Simulation summary

Experiment gives TaRh3 (Pm-3m) a volume of 14.38 Å³/atom (diffraction). Within DFT-r2SCAN, L12 TaRh3 is found to have a volume per atom of 14.4 A^3/atom.
The point defect Se_Br in AlPaBr6Cl2 (space group C2) was studied in r2SCAN+rVV10 (remark: relaxed again to a volume 11% smaller than its try's), where its room-temperature linewidth of the acceptor emission band equals 0.45 eV.
lithium strontium iridium oxide (LiSr2IrO6) (space group I4/m) was studied in DFT-HSE06, where its volume per atom equals 12.2 A^3/atom.
CsSc17Hf5Se24S12 (space group P1) was studied in r2SCAN+rVV10, where its calculated E_g^dir equals 1.24 eV.
Within DFT-r2SCAN, Ca7GeNb8F48 (space group R3m) is found to have a volume per atom of 18.9 A^3/atom.
indium vanadium iodide (InVI3) (space group Cmcm) was studied in r2SCAN+rVV10, where its CB to CB+1 separation ΔE at the CBM k-point equals 0.40 eV, its closest approach in energy of the top valence band to the next lower band around the VBM equals 0.00 eV, its smallest principal effective mass of holes equals 1.19 mₑ, its m_h* along the heaviest direction equals 3.33 mₑ, its depth of the highest opposite-spin valence state below the valence band maximum equals 0.78 eV and its energy separation to the next band at the valence band maximum equals 0.24 eV.
lead thorium chloride (PbThCl6) (space group P-31c) was studied in r2SCAN+rVV10, where its compression modulus equals 20 GPa.
Within r2SCAN+U+rVV10, TiVO4(OH) (space group P21/c) is found to have a calculated E_g^dir of 2.46 eV.
Within DFT-HSE06, ZnSiF6 (space group R-3) is found to have a calculated band gap E_g of 8.62 eV.
Within DFT-HSE06, Rb4MgO3 (space group P-1) is found to have a calculated E_g^dir of 2.80 eV and a calculated band gap with SOC of 2.72 eV.
Within r2SCAN+rVV10, Li8Ca2Cu19 intermetallic (space group P-3m1) is found to have a crystal density of 5.36 g/cm^3, a cohesive energy (E_coh) of 3.30 eV per atom and an electronic DOS g(E_F) of 0.335 per eV per atom.
Y2Be2SiO7(111) surface (space group P-421m) was studied in DFT-r2SCAN (remark: may be polar), where its surface formation energy equals 1.64 J/m2.
Within G0W0 with spin-orbit coupling, AlGeSbO6 (space group P42nm) is found to have a calculated band gap E_g of 4.79 eV.
Within DFT-r2SCAN, the (101) surface plane of PaTa intermetallic (space group P4/nmm) is found to have a WF of 3.47 eV.
iron cobalt boride (FeCoB) (space group P4/mbm) was studied in DFT-r2SCAN, where its max. atomic moment equals 2.47 Bohr magnetons, its magnetic polarization J equals 1.64 T, its absolute value of the spin polarization at E_F equals 70 % and its energy of the lowest non-ferromagnetic order relative to the ferromagnetic state equals 117 meV per magnetic atom.
The (11-1) surface plane of sodium barium thorium fluoride (Na3Ba2Th3F18) (space group Cm) was studied in r2SCAN+rVV10 (remark: may be polar), where its surface formation energy equals 0.63 J/m2.